Computed values

MS-PBEl run on AlNi2V [P4/mmm], (001) plane strained biaxially by -1% finished: DOS within ~0.2 eV of EF = 0.899 states/eV per atom, ⟨vF⟩ = 3.182 10⁵ m/s, strain energy per atom = 0.894 meV/atom, mean in-plane stress (negative in compression) = -1.831 GPa
HSE12s run on PtSn4 [Ccce], +2.25% [010]/[001] shear strain finished: calculated band gap Eg = 0.00 eV; vs experiment: unstrained PtSn4 (orthorhombic PtSn4 type, Ccce): band gap 0 eV (metallic, no gap)
DFT (PBEsol) run on C5HfTi3W [R3m], at 4 GPa finished: DOS within ~0.2 eV of EF = 0.254 states/eV per atom
DFT-LDA run on MoSiC2 [P-4m2], at 7.5 GPa (remark: without LO-TO splitting) finished: top zone-centre optical mode = 756 cm⁻¹
SCAN+rVV10 run on AgBaHfNaS4 [I-4] finished: atomic volume = 25.2 Å3/atom
PBEsol+D3(BJ) run on In4P2BiSb [Pmm2] finished: formation enthalpy = 0.02 eV atom⁻¹
evGW0@r2SCAN run on ordered Mg0.2Zn0.8S0.2Se0.8 [I-4m2] finished: calculated band gap Eg = 2.98 eV
DFT (PBEsol) run on BaFGeSc [P4/nmm], lattice parameters set to BaScSiF values finished: Voigt–Reuss–Hill shear modulus = 23.70 GPa, Hill-averaged Young's modulus = 60.51 GPa, elastic stiffness constant C11 = 92.34 GPa, elastic stiffness constant C12 = 25.30 GPa, elastic stiffness constant C13 = 33.52 GPa, elastic stiffness constant C33 = 50.38 GPa
HSE06 hybrid DFT run on B2Fe3U [P6/mmm], (0001)-plane biaxial strain: +4.5%, cell clamped out of plane finished: strain energy per atom = 84.00 meV/atom, mean in-plane stress (negative in compression) = 26.19 GPa
rev-vdW-DF2 run on AlGa3In2Se6 [P1], chemically ordered, Cm finished: lattice parameter a = 3.873 angstrom, b-axis length = 8.617 angstrom, cell length c = 10.12 angstrom, D_calc = 4.898 g/cm^3, ⟨dNN⟩ = 2.496 angstrom
optB88-vdW run on BiCs2I6In [R3], +0.75% [1-100]/[0001] shear strain finished: directional harmonic mean hole mass ⟨1/mh*⟩⁻¹ = 0.068 m0
mTASK run on MoSe2 [P-6m2], at 1 GPa finished: calculated minimum direct energy gap = 1.795 eV; vs experiment: MoSe2 (2H, P63/mmc) at ambient pressure: smallest direct gap 1.6 eV
DFT-LDA run on C34H26 [P-1] finished: calculated band gap Eg = 1.59 eV
vdW-DF run on BaMnO4Pb [I4mm] finished: largest local magnetic moment (spin contribution) = 2.467 Bohr magnetons
HSE06+D3(BJ) run on ordered HfTaS2.5Se1.5 [P3m1] finished: DOS within ~0.4 eV of EF = 0.261 states/eV per atom
HSE06 hybrid DFT run on AgS2Sc [P3m1] finished: D_calc = 4.286 g/cm^3, ⟨dNN⟩ = 2.518 angstrom, lattice parameter a = 3.784 angstrom, cell length c = 6.779 angstrom, average distance from the Sc site to its 6 nearest neighbors = 2.592 angstrom
r2SCAN meta-GGA run on MnPb4 [Fmmm], (001) plane strained biaxially by +1% (remark: not the ground state) finished: distance from Pb to its farthest first-shell neighbor = 3.405 angstrom, ε⊥ (normal to the (001) plane) = -0.296 %
rev-vdW-DF2 run on ordered ReS0.4Se0.8Te0.8 [P3m1] finished: DOS within ~0.4 eV of EF = 0.719 states/eV per atom
PBEsol+DMFT run on Ag3NiPt2 [C2/m] finished: largest persistent d-electron local moment in the paramagnet = 0.577 Bohr magnetons, maximum instantaneous local moment of a d shell = 1.048 Bohr magnetons, quasiparticle mass enhancement factor m*/mb = 1.976
PET-MAD-S 1.6 (machine-learned potential) run on tin telluride (SnTe) [P63/mmc], lattice parameters set to PbTe values finished: Voigt–Reuss–Hill shear modulus = 18.91 GPa, Hill-averaged Young's modulus = 46.87 GPa, elastic stiffness constant C11 = 47.29 GPa, elastic stiffness constant C12 = 19.06 GPa, elastic stiffness constant C13 = 20.10 GPa, elastic stiffness constant C33 = 57.56 GPa; vs experiment: unstrained SnTe (Fm-3m): shear modulus 20.8 GPa (isotropic average of measured elastic constants), Young's modulus 51.2 GPa (ultrasonic pulse echo)
DFT-LDA run on CoNi3Se4 [P-43m] (remark: without LO-TO splitting) finished: top zone-centre optical mode = 298 cm⁻¹
WC run on Cu3Pd3V2 [Fmmm] (remark: doubtful: it includes the strain energy of another functional's geometry) finished: formation enthalpy = -0.02 eV atom⁻¹
MS1 run on InOSc3 [Pm-3m] finished: calculated band gap Eg = 0.00 eV
HSE06 hybrid DFT run on rock-salt tantalum carbide finished: atomic volume = 11.0 Å3/atom; vs experiment: volume 11.04 Å³/atom (diffraction)